{"formula": "CsI2Br", "sg": "Cmc21", "xc": "r2SCAN+rVV10", "average volume per atom [Å³ per atom]": 45.2}
{"formula": "KBaBi2O6", "sg": "Fm-3m", "xc": "r²SCAN", "average volume per atom [Å³ per atom]": 15.6}
{"formula": "cadmium iodate", "sg": "P1", "xc": "GGA-PBEsol", "average volume per atom [Å³ per atom]": 15.4, "expt.": "Cd(IO3)2 (P212121): volume 15.86 Å³/atom (diffraction)"}
{"formula": "NaBePO4", "sg": "R3c", "xc": "r2SCAN+rVV10", "average volume per atom [Å³ per atom]": 14.4, "expt.": "NaBePO4 (P21/c): volume 10.74 Å³/atom (diffraction)"}
{"formula": "ErGa₃", "sg": "Pm3̄m", "xc": "GGA-PBE", "average volume per atom [Å³ per atom]": 19.2, "expt.": "volume 18.67 Å³/atom (diffraction)"}
{"formula": "Li₂TlPb", "sg": "Fm3̄m", "xc": "r²SCAN", "average volume per atom [Å³ per atom]": 21.3}
{"formula": "KCu₂S₂", "sg": "I4/mmm", "xc": "r²SCAN", "average volume per atom [Å³ per atom]": 19.2}
{"formula": "LaPaN₂Se", "sg": "P2/m", "xc": "r2SCAN+rVV10", "average volume per atom [Å³ per atom]": 19.4}
{"formula": "LiTiCoSn", "sg": "F-43m", "xc": "r2SCAN+rVV10", "average volume per atom [Å³ per atom]": 13.8}
{"formula": "LiAgBr₂", "sg": "P4̄m2", "xc": "r2SCAN+rVV10", "average volume per atom [Å³ per atom]": 26.9}
{"formula": "Mg₄Ag₃Bi", "sg": "P4/mmm", "xc": "r²SCAN", "average volume per atom [Å³ per atom]": 20.2}
{"formula": "ZnRe2O8", "sg": "P-3m1", "xc": "r²SCAN", "average volume per atom [Å³ per atom]": 16.3}
{"formula": "zirconium titanate", "sg": "Pnc2", "xc": "r²SCAN", "average volume per atom [Å³ per atom]": 11.3}
{"formula": "TlVO₂(TeO₃)", "sg": "Cc", "xc": "r²SCAN", "average volume per atom [Å³ per atom]": 16.7}
{"formula": "NiMnIn2O6", "sg": "R3", "xc": "r2SCAN+U", "average volume per atom [Å³ per atom]": 10.9}
{"formula": "PtTe", "sg": "R-3m", "xc": "r2SCAN+rVV10", "average volume per atom [Å³ per atom]": 24.3, "expt.": "volume 22.65 Å³/atom (diffraction)"}
{"formula": "WMoSe₂S₂", "sg": "P6̄m2", "xc": "HSE06+D3", "average volume per atom [Å³ per atom]": 17.7}
{"formula": "LiMnBi", "sg": "P4/nmm", "xc": "r2SCAN+rVV10", "average volume per atom [Å³ per atom]": 21.8}
{"formula": "NiCuSn2", "sg": "Pmma", "xc": "r²SCAN", "average volume per atom [Å³ per atom]": 17.7}
{"formula": "Tl₃BiAu₂Te₄", "sg": "C2/m", "xc": "r2SCAN+rVV10", "average volume per atom [Å³ per atom]": 30.7}
{"formula": "LiVP", "sg": "P4/nmm", "xc": "GGA-PBEsol", "average volume per atom [Å³ per atom]": 14.1}
{"formula": "Li₃BiBrCl₅", "sg": "P1", "xc": "r²SCAN", "average volume per atom [Å³ per atom]": 23.0}
{"formula": "NbVO₅", "sg": "P2₁/m", "xc": "r2SCAN+D4", "average volume per atom [Å³ per atom]": 13.0}
{"formula": "PbMgAu2S4", "sg": "I-4", "xc": "r2SCAN+rVV10", "average volume per atom [Å³ per atom]": 24.0}
{"formula": "Sr₆Pb₂TeBr₁₄", "sg": "Cm", "xc": "HSE06+D3", "average volume per atom [Å³ per atom]": 29.9}
{"formula": "Ba₂HfGeO₆", "sg": "Fm3̄m", "xc": "r²SCAN", "average volume per atom [Å³ per atom]": 13.1}
{"formula": "Sc₂Tc₃Si", "sg": "P6₃/mmc", "xc": "r²SCAN", "average volume per atom [Å³ per atom]": 16.3}
{"formula": "Rb₂Pt", "sg": "Fm3̄m", "xc": "r²SCAN", "average volume per atom [Å³ per atom]": 40.4}
{"formula": "glaserite-type Na₂BaMg(PO₄)₂", "sg": "P3̄m1", "xc": "HSE", "average volume per atom [Å³ per atom]": 12.3, "expt.": "Na2BaMg(PO4)2 (P-3): volume 12.17 Å³/atom (diffraction)"}
{"formula": "Mo₄C₂H", "sg": "Fd3̄m", "xc": "r²SCAN", "average volume per atom [Å³ per atom]": 11.0}
{"formula": "TeIBr", "sg": "P2₁/c", "xc": "optB86b-vdW", "average volume per atom [Å³ per atom]": 40.2}
{"formula": "lithium carbodiimide", "sg": "I4/mmm", "xc": "r2SCAN+D4", "average volume per atom [Å³ per atom]": 11.5, "expt.": "volume 11.78 Å³/atom (diffraction)"}